DFT results

## hafnium molybdenum carbide HfMoC₂ (P6₃/mmc, #194)
HSE06 results
computed energy gap: 0.00 eV

## Pd5Sn (C2), on the lattice of Ag5Sn
mBEEF results
computed energy gap: 0.00 eV

## antiperovskite La3InN (Pm-3m)
PET-OMAD-S (machine-learned potential) results
enthalpy of formation: -0.88 eV per atom

## SrAu₂Zn intermetallic (R-3m, #166)
vdW-DF-cx results
remark: without LO-TO splitting
highest-frequency Γ mode without LO–TO splitting: 176 1/cm

## CdSbP (C2, #5), +1.5% strain applied along the [100] axis
MACE-MPA-0 (machine-learned potential) results
wavenumber of the lowest-lying optical phonon at the Brillouin zone centre (negative if imaginary): 37.08 1/cm

## CuAlS2 (Pm), at 0.5 GPa
MACE-MPA-0+D3(BJ) (machine-learned potential) results
volume per atom: 17.6 Å³/atom
measured: CuAlS2 (I-42d) at ambient pressure: volume = 18.38 Å³/atom (diffraction)

## Ca₅Mg intermetallic (P-62m, #189)
PBEsol results
remark: doubtful
phonon-limited basal-plane resistivity at room temperature: 41.79 micro-ohm cm
ρph(300 K) along c: 66.39 micro-ohm cm
λe-ph: 0.120
electronic mean free path ℓ at room temperature: 13.47 nm

## In2Al2PSb3 (P-4m2)
HSE06 results
wavenumber of the lowest-lying optical phonon at the Brillouin zone centre (negative if imaginary): 50.10 1/cm

## Rh3NiGa2 (P-3m1)
HSE06 results
computed energy gap: 0.00 eV

## MgPbZnSnTe₄ (P2/m, #10)
PET-MAD-S 1.6 (machine-learned potential) results
remark: without LO-TO splitting
highest-frequency Γ mode without LO–TO splitting: 189 1/cm

## TiAg₂In intermetallic (P4mm, #99)
HSE06 results
computed energy gap: 0.00 eV

## yttrium copper selenide YCuSe₂ (R-3m, #166)
r2SCAN results
volume per atom: 29.0 Å³/atom

## Ag2ZnO2 (Ibam)
SevenNet-0 (machine-learned potential) results
shear modulus (VRH average): 10.21 GPa
polycrystalline Young's modulus (Hill): 27.29 GPa
Poisson's ratio νH in the Hill approximation: 0.337
speed of sound (longitudinal, polycrystalline): 2.755 km/s
transverse wave speed cT in a polycrystalline solid: 1.367 km/s
Debye temperature ΘD from the average sound velocity: 171.1 K

## VMnGa intermetallic (I4mm, #107), +1.5% [001] uniaxial strain, lateral dimensions fixed
PET-OMat-S (machine-learned potential) results
remark: without LO-TO splitting
highest-frequency Γ mode without LO–TO splitting: 305 1/cm

## delafossite AgGaO₂ (R-3m, #166), (0001) plane strained biaxially by -3%
DD-r²SCANH results
computed minimum direct energy gap: 3.562 eV
measured: unstrained AgGaO2 (β, Pna21): band gap = 2.1 eV

## CrNi4 (I4/m), on the lattice of WNi4
r²SCAN+rVV10 results
DOS near EF (about ±0.2 eV): 1.300 states/eV per atom

## InGa2Sb3 (Cmc21)
PBEsol results
volume per atom: 30.4 Å³/atom

## InGaAl6N8 (P3m1)
PET-MAD-S 1.6 (machine-learned potential) results
elastic constant C44: 93.50 GPa
Poisson's ratio νH in the Hill approximation: 0.255
HV (empirical estimate): 16.19 GPa
speed of sound (longitudinal, polycrystalline): 8.744 km/s
transverse wave speed cT in a polycrystalline solid: 5.013 km/s
Debye temperature ΘD from the average sound velocity: 742.1 K

## PdAl intermetallic (P2₁3, #198), (001) plane strained biaxially by +2%
r2SCAN results
volume per atom: 14.7 Å³/atom

## Cd3Hg2Se2Te3 (R3m)
MACE-MPA-0+D3(BJ) (machine-learned potential) results
K0: 41 GPa

## Tl₃SbS₃ (R3m, #160)
HSE06 results
computed minimum direct energy gap: 2.107 eV

## K2PdS2 (Immm)
PBEsol results
volume per atom: 23.4 Å³/atom

## potassium calcium bromide KCaBr₃ (R-3, #148)
r2SCAN results
volume per atom: 36.2 Å³/atom

## yttrium gallium aluminum arsenide YGaAlAs₃ (C222₁, #20)
DSH results
computed minimum direct energy gap: 2.107 eV

## RbO2Cl (Cmcm), +1% biaxial strain in the (001) plane, other dimensions held
N12-SX results
computed energy gap: 4.40 eV

## ReMo2Mn (F-43m)
MACE-MPA-0 (machine-learned potential) results
remark: not the ground state; without LO-TO splitting
highest-frequency Γ mode without LO–TO splitting: 202 1/cm

## mercury zinc sulfide HgZnS₂ (R3m, #160)
HSE06 results
enthalpy of formation: -0.58 eV per atom

## TiMo₃ intermetallic (P4/mmm, #123)
r2SCAN results
ρλ figure of merit for basal-plane transport: 6.550 10⁻¹⁶ Ω m²
ρ0λ along c: 6.224 10⁻¹⁶ Ω m²
energy per atom referenced to the Immm structure: 42.09 meV/atom

## indium gallium antimonide In₅GaSb₆ (P3m1, #156)
r2SCAN results
enthalpy of formation: -0.21 eV per atom

## magnesium cadmium zinc oxide Mg₂CdZnO₄ (P-4m2, #115)
SCAN0 results
computed minimum direct energy gap: 3.861 eV

## NiPd2In3 (P-3m1), on the lattice of Pd2PtIn3
PBEsol results
wavenumber of the lowest-lying optical phonon at the Brillouin zone centre (negative if imaginary): 44.63 1/cm

## cesium calcium magnesium arsenide Cs₂CaMgAs₂ (P-4m2, #115)
PBEsol results
volume per atom: 32.7 Å³/atom